Computed values

[DFT (PBE)] CoAg3Al6 in P3m1, #156, lead dopant on an aluminum site (Pb_Al) (next to 1 Co), 1 in 18: lattice constant a = 4.336 Å, lattice constant c = 10.66 Å, mean distance from the doped site to its nearest neighbour = 2.611 Å, change in volume per atom = 3.251 %
[r2SCAN meta-GGA] ordered Ge0.75Si0.25 in P-6m2, #187, arsenic dopant on a germanium site (As_Ge) (site 1 of 3), 1 in 24: lattice constant a = 3.961 Å, lattice constant c = 13.02 Å, mean distance from the doped site to its 4 nearest neighbours = 2.478 Å, change in volume per atom = 0.362 %
[PBE+D3(BJ)] W2Mo2S5Se3 in Cm: lattice constant a = 12.46 Å, lattice constant b = 3.204 Å, lattice constant c = 11.08 Å, density = 7.251 g/cm³, mean distance to the nearest neighbour = 2.431 Å, β of the conventional cell = 97.84 °
[DFT (PBE)] germanium(IV) selenide, antimony dopant on a germanium site (Sb_Ge) in a sheet, 1 in 12: lattice constant a = 3.653 Å, height between the outermost atoms = 3.106 Å, mean distance from the doped site to its 6 nearest neighbours = 2.710 Å, change in area per atom = 1.421 %
[r2SCAN meta-GGA] C40 chromium disilicide, phosphorus dopant on a silicon site (P_Si), 1 in 18: lattice constant a = 4.366 Å, lattice constant c = 6.324 Å, mean distance from the doped site to its 10 nearest neighbours = 2.482 Å, change in volume per atom = 0.133 %
[DFT (PBE)] Cd4Se3S in P-43m, As substituting for S, 1 in 4: lattice constant a = 6.150 Å, mean distance from the doped site to its 4 nearest neighbours = 2.621 Å, change in volume per atom = 0.718 %
[DFT (PBE)] Hf2NbTi2C5 in R3m, #160: lattice constant a = 3.183 Å, lattice constant c = 38.82 Å
[PBE+D3(BJ)] PbSiCS in R3m, #160: lattice constant a = 3.564 Å, lattice constant c = 23.68 Å, density = 5.343 g/cm³, mean distance to the nearest neighbour = 2.033 Å, mean spacing of the layers = 7.892 Å
[r2SCAN meta-GGA] TiNb2N3 in P2_1/m, #11, hafnium dopant on a titanium site (Hf_Ti), 1 in 4: lattice constant a = 2.978 Å, lattice constant b = 5.449 Å, lattice constant c = 7.872 Å, mean distance from the doped site to its 6 nearest neighbours = 2.223 Å, change in volume per atom = 1.669 %
[DFT (PBE)] B20 PtAl: lattice constant a = 4.916 Å; vs observed: a = 4.85 Å (cubic)
[PBE+D3(BJ)] PbSnO2 in P4/nmm, #129, nitrogen dopant on an oxygen site (N_O) (next to 4 Pb), under +1.6% of biaxial strain in the (001) plane, 25% N: lattice constant a = 3.994 Å, lattice constant c = 9.566 Å, mean distance from the doped site to its 4 nearest neighbours = 2.301 Å, change in volume per atom = -0.988 %
[DFT (PBEsol)] Ga2Al4PAs5 in Cm, #8, silicon dopant on an arsenic site (Si_As) (site 1 of 5), 1 in 15: lattice constant a = 14.79 Å, lattice constant b = 3.966 Å, lattice constant c = 9.514 Å, mean distance from the doped site to its 4 nearest neighbours = 2.401 Å, change in volume per atom = 0.000 %
[PBE+D3(BJ)] ZrPtSe4 in P-3m1, #164: lattice constant a = 3.730 Å, lattice constant c = 11.08 Å
[DFT (PBE)] ordered MgS0.5Se0.5 in R-3m, #166: lattice constant a = 3.793 Å, lattice constant c = 18.59 Å
[r2SCAN+D3(BJ)] ordered MoSe0.5Te1.5 in P3m1, #156, bromine dopant on a selenium site (Br_Se), 1 in 4: lattice constant a = 3.491 Å, lattice constant c = 13.82 Å, mean distance from the doped site to its 3 nearest neighbours = 2.656 Å, change in volume per atom = 0.804 %
[DFT (PBE)] ordered Si0.5Ge0.5 in Imm2, #44, bismuth dopant on a germanium site (Bi_Ge), under -1.2% of biaxial strain in the (110) plane, 1 in 16: lattice constant a = 3.921 Å, lattice constant b = 4.057 Å, lattice constant c = 5.545 Å, mean distance from the doped site to its 4 nearest neighbours = 2.662 Å, change in volume per atom = 1.671 %
[DFT (PBE)] orthorhombic PtSi in Pnma: lattice constant a = 5.659 Å, lattice constant b = 3.624 Å, lattice constant c = 5.995 Å; vs observed: a = 5.577 Å (diffraction, on the paper's own axes)
[r2SCAN meta-GGA] Mo3Ir in Pm-3n, Pt substituting for Ir, 12.5% Pt: lattice constant a = 4.976 Å, mean distance from the doped site to its 12 nearest neighbours = 2.793 Å, change in volume per atom = 0.087 %
[rev-vdW-DF2] TaWS4 in P-6m2, #187: lattice constant a = 3.247 Å, lattice constant c = 12.28 Å
[r2SCAN meta-GGA] Cs2Al2As2O7 in C2, #5, fluorine dopant on an oxygen site (F_O) (site 2 of 3), 1 in 14: lattice constant a = 11.32 Å, lattice constant b = 9.007 Å, lattice constant c = 5.547 Å, mean distance from the doped site to its 2 nearest neighbours = 1.825 Å, change in volume per atom = 0.438 %
[DFT (PBE)] InGaO3 in P63/mmc: lattice constant a = 3.365 Å, lattice constant c = 12.21 Å; vs observed: a = 3.31, c = 12.039 Å (diffraction)
[DFT (PBEsol)] B20 MnSi in P213: lattice constant a = 4.483 Å, density = 6.119 g/cm³, mean distance to the nearest neighbour = 2.267 Å, shortest distance between two atoms = 2.267 Å; vs observed: a = 4.558 Å (cubic B20, X-ray diffraction), density 5.9 g/cm³ (288 K)
[DFT-LDA] In2SiGeO7 in Cm (remark: doubtful): lattice constant a = 6.513 Å, mean distance from Ge to its 4 nearest neighbours = 1.749 Å
[DFT-LDA] ZnInAlS4 in I-4, #82, mercury dopant on an indium site (Hg_In), 1 in 5: lattice constant a = 5.184 Å, lattice constant c = 10.91 Å, mean distance from the doped site to its 4 nearest neighbours = 2.500 Å, change in volume per atom = -0.369 %
[DFT (PBEsol)] TaWMoN3 in P3m1, Na substituting for Ta, 1 in 4: lattice constant a = 2.877 Å, lattice constant c = 8.553 Å, mean distance from the doped site to its 6 nearest neighbours = 2.288 Å, change in volume per atom = -0.227 %
[DFT (PBEsol)] In2AlAs2Sb in P3m1, #156, tellurium dopant on an antimony site (Te_Sb), under -1.6% of biaxial strain in the (0001) plane (on the ordered crystal's own axes), 1 in 4: lattice constant a = 4.240 Å, lattice constant c = 10.77 Å, mean distance from the doped site to its 4 nearest neighbours = 2.857 Å, change in volume per atom = 0.680 %
[DFT (PBEsol)] BiSbTe3, two-dimensional (2D) nanosheet: lattice constant a = 4.278 Å, lattice constant b = 7.419 Å, height between the outermost atoms = 7.435 Å
[DFT (PBE)] Sb8PTe11, two-dimensional (2D) nanosheet: lattice constant a = 8.497 Å, height between the outermost atoms = 7.517 Å
[PBE+D3(BJ)] GaAlSeS in P3m1: lattice constant a = 3.668 Å, lattice constant c = 15.91 Å
[DFT (PBEsol)] hexagonal diamond elemental silicon in P6_3/mmc, #194, substitutional gallium atom (Ga_Si), 6.25% Ga: lattice constant a = 3.827 Å, lattice constant c = 6.402 Å
[DFT (PBEsol)] Si2CGe in P-4m2, #115: lattice constant a = 3.419 Å, lattice constant c = 5.132 Å
[DFT (PBE)] ordered RbTe0.5S0.5 in P3, #143: lattice constant a = 9.623 Å, lattice constant c = 6.413 Å